| formula | space group | case | measured | functional | remark | result |
|---|---|---|---|---|---|---|
| Pb₂TeBr₂ | No. 166 | - | - | r2SCAN+rVV10+SOC | - | heat of formation -0.82 eV per atom |
| SrBi₂O₆ | No. 162 | - | - | GGA-PBEsol | without LO-TO splitting | highest optical phonon frequency at Γ 559 cm⁻¹ |
| BiCuSeO | No. 129 | 6 GPa | BiCuSeO (ZrSiCuAs type, P4/nmm) at ambient pressure: band gap 0.8 eV (indirect) | HSE | - | calculated energy gap 1.41 eV |
| Mg₂Zn₃S₄Se | No. 160 | - | - | BLYP+D3(BJ) | - | calculated energy gap 2.08 eV |
| CaNi₃ZnAl | No. 10 | -1% uniaxial deformation along [100] | - | GGA-PBEsol | without LO-TO splitting | highest optical phonon frequency at Γ 378 cm⁻¹ |
| ZrTiGe₂O₈ | No. 82 | - | - | PBEsol+DMFT | - | maximum dynamically screened moment of a d shell in the paramagnetic state 0.022 μB; largest equal-time local magnetic moment of any d shell 1.148 μB |
| Sc₃PdGa₅ | No. 189 | - | - | GGA-PBEsol | without LO-TO splitting | highest optical phonon frequency at Γ 249 cm⁻¹ |
| La4Pd3PtBi4 | P-43m | - | - | GGA-PBEsol | without LO-TO splitting | highest optical phonon frequency at Γ 147 cm⁻¹ |
| A15 Mo₃Sn | - | +0.8% (110) biaxial strain | - | GGA-PBEsol | - | lowest optical phonon frequency at Γ (imaginary shown as negative) 101.5 cm⁻¹ |
| WB₂ | No. 166 | - | - | PET-OMAD-S (machine-learned potential) | - | Hill-averaged shear modulus G_H 211.3 GPa; isotropic Young's modulus in the Voigt–Reuss–Hill (VRH) scheme 513.0 GPa; second-order elastic constant C11 502.3 GPa; second-order elastic constant C12 158.8 GPa; second-order elastic constant C13 155.0 GPa; second-order elastic constant C33 801.6 GPa |
| Ca₂NiPd | No. 71 | - | - | r²SCAN | - | density 4.938 g/cc; mean nearest-neighbour distance 2.991 Å; average distance between Pd and its 8 nearest neighbours 2.992 Å |
| Ru₃Ir | No. 25 | - | - | HSE | - | electronic density of states near the Fermi level (within about 0.2 eV) 0.680 states/eV per atom |
| In₃GaTeS₃ | No. 6 | (001) plane strained biaxially by +1.5%, remaining dimensions unchanged | - | HSE | - | calculated lowest direct bandgap 2.060 eV |
| Cu₂CdSiS₂Te₂ | No. 5 | -2% uniaxial deformation along [001] | - | GGA-PBEsol | - | strain energy per atom 1.347 meV per atom; axial stress under uniaxial loading (tensile positive) -0.936 GPa |
| orthorhombic AgCNS | Pnnm | -2% biaxial strain in the (001) plane | unstrained AgCNS (C2/c): highest zone-centre phonon 2150 cm⁻¹ (powder, Raman) | GGA-PBEsol | without LO-TO splitting | highest optical phonon frequency at Γ 2142 cm⁻¹ |
| Ni₂PdS₄ | No. 65 | 3 GPa | - | PET-MAD-S 1.6 (machine-learned potential) | - | V/N 15.1 Å³ per atom |